Simulation summary

GGA-PBEsol run on CdS [#119], in the unit cell of MnS finished: electron band mass = 0.15 m₀ [observed: unstrained CdS (wurtzite, P63mc): electron mass = 0.21 m_e (300 K)]
HLE17 run on In₂Te [#63], P = 4 GPa finished: density of states N(E) averaged over approximately EF ± 0.2 eV = 0.318 states/eV per atom
LDA run on LaScO₃ [#156] finished: computed direct band gap = 3.647 eV [observed: LaScO3 (Pnma): band gap = 6.0 eV (onset of optical conductivity)]
r²SCAN run on Mo₅Ni₆Al [#71] finished: E_f = 0.0 eV atom⁻¹